Simulation summary

According to PET-OMAD-S (machine-learned potential), AlP (space group P42/mnm) (-1.5% uniaxial strain along [001]) has a volume of 21.3 Å³/atom.
At the optB86b-vdW level, IrRhZnGa (space group F-43m) (ε_biax = -1.5% in the (110) plane) shows a volume of 13.4 Å³/atom.
According to LDA, TiRu2Ge (space group Fm-3m) has a volume of 13.3 Å³/atom.
At the r2SCAN level, YScAl2N4 (space group C2/m) (+4.5% biaxial strain in the (001) plane) shows a volume of 11.2 Å³/atom.
At the r2SCAN level, TiNbMoSi6 (space group P2) shows a volume of 13.9 Å³/atom.
At the r2SCAN+rVV10 level, FrCs2K3Br6 (space group C2/m) shows a volume of 41.0 Å³/atom.
According to PET-OMat-S (machine-learned potential), scheelite-type YVO4 has a volume of 12.2 Å³/atom. When YVO4 (I41/amd) is measured, the volume is 13.28 Å³/atom (diffraction).
According to r2SCAN, TaRe (space group Pm-3m) has a volume of 16.2 Å³/atom.
According to HSE06, Sc2TiN3 (space group I4/mmm) has a volume of 10.5 Å³/atom.
At the r2SCAN level, Ta8AlGaGe2 (space group P422) shows a volume of 16.8 Å³/atom.
At the BEEF-vdW level, Hf2WPd (space group P4/mmm) (+3% uniaxial deformation along [110]) shows a volume of 18.8 Å³/atom.
According to TM, α-Sn (ε_biax = -1.2% in the (001) plane) has a volume of 34.0 Å³/atom. Experiment gives unstrained Sn (Fd-3m) a volume of 34.19 Å³/atom (diffraction).
At the HSE06 level, K2Pb2S3 (space group C2/m) shows a volume of 33.4 Å³/atom.
According to LDA, ZrTi2Ni3Si3 (space group P3m1) (ε_biax = -1.5% in the (0001) plane) has a volume of 14.1 Å³/atom.
According to r2SCAN, rock-salt InN (space group Fm-3m) (+0.5% uniaxial strain along [111]) has a volume of 12.6 Å³/atom. As measured, unstrained InN (P63mc) has a volume of 15.39 Å³/atom (diffraction).
According to PET-OMat-S (machine-learned potential), ZrNb3Pd4Ga4 (space group Cm) has a volume of 16.3 Å³/atom.